r2SCAN predicts that IrPt3Cu8Te7I8 [Cm] has a bulk modulus K of 21 GPa.

r2SCAN predicts that ordered Mg0.5Zn0.5As [Pca21] has a bulk modulus K of 59 GPa.

r2SCAN+rVV10 predicts that zinc-blende InP [F-43m] has a bulk modulus K of 71 GPa. When InP (F-43m) is measured, the bulk modulus is 71 GPa (from measured elastic constants).

r2SCAN+rVV10 predicts that CsYSe2 [R-3m] has a bulk modulus K of 40 GPa.

r2SCAN predicts that Ni30OsSi9 [I4/m] has a bulk modulus K of 243 GPa.

r2SCAN+rVV10 gives SrLaMnAlO6 [P63/mmc] a bulk modulus K of 185 GPa.

r2SCAN predicts that Sr2BN2Cl [Pnma] has a bulk modulus K of 57 GPa.

r2SCAN gives HfMgLu2N4 [I4/mmm] a bulk modulus K of 194 GPa.

r2SCAN gives TaSiAs [P4/nmm] a bulk modulus K of 170 GPa.

r2SCAN+rVV10 predicts that Cs2Sb3As3Te [P-1] has a bulk modulus K of 11 GPa.

r2SCAN predicts that Rh12Th2As7 [P-3] has a bulk modulus K of 190 GPa.

r2SCAN+rVV10 gives Ba2As [P-3m1] a bulk modulus K of 13 GPa.

r2SCAN gives Zr2Ge2PS [P4/nmm] a bulk modulus K of 127 GPa.

r2SCAN predicts that Zr9SnTe17 [P3m1] has a bulk modulus K of 21 GPa.

r2SCAN gives Mg5Sb4O15 [P1] a bulk modulus K of 161 GPa.

r2SCAN+rVV10 predicts that AsON [Pmn21] has a bulk modulus K of 92 GPa.

r2SCAN gives Ga2Ir2Ge [Pbcn] a bulk modulus K of 184 GPa.

r2SCAN gives KMg6AlGe3O14HF [P-1] a bulk modulus K of 66 GPa.

r2SCAN gives DyCu4Al8 [I4/mmm] a bulk modulus K of 115 GPa.

r2SCAN predicts that PtNiCs4As4 [C2/m] has a bulk modulus K of 20 GPa.

r2SCAN+rVV10 predicts that Sr2SnSe5 [P21212] has a bulk modulus K of 40 GPa.

r2SCAN+U gives AcRuO3 [Pnma] a bulk modulus K of 172 GPa.

r2SCAN+rVV10 predicts that La3CsTe4 [R-3m] has a bulk modulus K of 39 GPa.

r2SCAN predicts that FeVB6 [Pmn21] has a bulk modulus K of 283 GPa.

r2SCAN+rVV10 gives In2BiO3F3 [Pnma] a bulk modulus K of 100 GPa.

r2SCAN predicts that Mo3CoGe8 [C2/m] has a bulk modulus K of 153 GPa.

r2SCAN predicts that Zn3TeSe2 [P3m1] has a bulk modulus K of 58 GPa.

r2SCAN+rVV10 predicts that CuO2 [Pnnm] has a bulk modulus K of 185 GPa.

r2SCAN gives ZnRa2TeO6 [P63mc] a bulk modulus K of 105 GPa.

r2SCAN predicts that MgRh2Ge2 [P-3m1] has a bulk modulus K of 134 GPa.

r2SCAN predicts that ZrGe2 [P6222] has a bulk modulus K of 120 GPa.

r2SCAN gives B11C12N9 [P-6m2] a bulk modulus K of 128 GPa.